First-principles data

r²SCAN+D3(BJ) gives trigonal ReTaS$_3$Se (P3m1) an E$_f$ of -0.77 eV per atom. r2SCAN meta-GGA predicts that monoclinic CuMgSe$_2$ (Cm) has an E$_f$ of -0.74 eV per atom. r2SCAN meta-GGA gives cubic GaCoRuTi (F$\bar{4}$3m) (P = 4 GPa) (remark: without LO-TO splitting) an ω$_{max}$(Γ) of 274 cm^-1. HSE06 hybrid DFT gives rock-salt PbTe (Fm-3m) (+3.6% uniaxial strain along [111]) a wavenumber of the lowest-lying optical phonon at the Brillouin zone centre (negative if imaginary) of -36.30 cm^-1. HSE12 gives rhombohedral Ga$_4$ZnP$_4$S (R3m) ((11$\bar{2}$0) biaxial strain, ε$_∥$ = +1.5%, ε$_⊥$ = 0) a theoretical VBM–CBM gap of 2.47 eV. r²SCAN+D4 gives orthorhombic AlAgS$_2$ (Pna2$_1$) (P = 4 GPa) a theoretical E$_g$ (direct) of 2.869 eV. In the lab, AlAgS2 (I-42d) at ambient pressure shows a band gap of 3.13 eV (single crystal, room-temperature gap). BLYP+SOC gives orthorhombic Pt$_5$Mo (Cmmm) a N(E) within ~0.2 eV of E$_F$ of 1.085 states/eV per atom. r2SCAN meta-GGA predicts that monoclinic Ra$_4$SO$_3$ (C2/m) has an average high-frequency dielectric constant of 4.235 and a static refractive index n(0) averaged over directions of 2.058.